{"formula": "Sc2Ti2Fe2P3", "sg": "Amm2, orthorhombic", "xc": "r²SCAN", "energy of formation [eV per atom]": -1.0}
{"formula": "CsGdGeS4", "sg": "P2_1, monoclinic", "xc": "r2SCAN+rVV10", "energy of formation [eV per atom]": -1.5}
{"formula": "Cs2NaVS4", "sg": "Fddd, orthorhombic", "xc": "GGA-PBE", "energy of formation [eV per atom]": -1.2}
{"formula": "AgMn2F5", "sg": "Imm2, orthorhombic", "xc": "r2SCAN+U", "energy of formation [eV per atom]": -2.5}
{"formula": "NaLi2AlF6", "sg": "P4_2/n, tetragonal", "xc": "PBE0", "energy of formation [eV per atom]": -3.3}
{"formula": "SrAgP", "sg": "P63/mmc", "xc": "HSE", "energy of formation [eV per atom]": -0.8}
{"formula": "BaAl4", "sg": "I4/mmm, tetragonal", "experimental value": "formation enthalpy -28 kcal/mol (298 K)", "xc": "r2SCAN+rVV10", "energy of formation [eV per atom]": -0.3}
{"formula": "CsNaFe2O4", "sg": "P21", "xc": "r²SCAN", "energy of formation [eV per atom]": -1.7}
{"formula": "Cr2PtAu", "sg": "P4/mmm, tetragonal", "xc": "GGA-PBE", "energy of formation [eV per atom]": -0.1}
{"formula": "K2Pd3S4", "sg": "Fmmm, orthorhombic", "xc": "r²SCAN", "energy of formation [eV per atom]": -0.8}
{"formula": "Ba3SiO4I2", "sg": "P-1, triclinic", "xc": "GGA-PBE", "energy of formation [eV per atom]": -2.7}
{"formula": "Na4SnSe4", "sg": "P-421c", "xc": "GGA-PBE", "energy of formation [eV per atom]": -0.9}
{"formula": "K3CuO2", "sg": "Ibam", "xc": "r2SCAN+rVV10", "energy of formation [eV per atom]": -1.1}
{"formula": "LiFe6PdN2", "sg": "P4/mmm, tetragonal", "xc": "r²SCAN", "energy of formation [eV per atom]": -0.2}
{"formula": "CsTlHfO3", "sg": "Amm2", "xc": "HSE", "energy of formation [eV per atom]": -2.2}
{"formula": "Fe2NiPtN", "sg": "P4/mmm, tetragonal", "xc": "GGA-PBE", "energy of formation [eV per atom]": -0.1}
{"formula": "ordered ZnSnSb0.5P1.5", "sg": "R3m, rhombohedral", "xc": "r²SCAN", "energy of formation [eV per atom]": -0.2}
{"formula": "MgPt", "sg": "P213", "experimental value": "formation enthalpy -157 kJ/mol, or -0.816 eV per atom (give or take 0.022, at 298 K, by solution calorimetry)", "xc": "r²SCAN", "energy of formation [eV per atom]": -0.8}
{"formula": "KCuAu2S2", "sg": "C2/m, monoclinic", "xc": "r²SCAN", "energy of formation [eV per atom]": -0.5}
{"formula": "Fe3O4 (iron(II,III) oxide)", "sg": "P2/m, monoclinic", "experimental value": "Fe3O4 (magnetite, Fd-3m): formation enthalpy -1118.4 kJ/mol, or -1.6559 eV/atom (298.15 K)", "xc": "r2SCAN+U", "energy of formation [eV per atom]": -1.5}
{"formula": "LiAlSe2", "sg": "Pna21", "xc": "r2SCANh", "energy of formation [eV per atom]": -1.3}
{"formula": "KCoO2", "sg": "Ima2, orthorhombic", "xc": "r2SCAN+U", "energy of formation [eV per atom]": -1.4}
{"formula": "FeIrBr6", "sg": "P-31c", "xc": "r2SCAN+U+rVV10", "energy of formation [eV per atom]": -0.5}
{"formula": "SrCu2ZnO4", "sg": "P4/mmm", "xc": "r²SCAN", "energy of formation [eV per atom]": -1.5}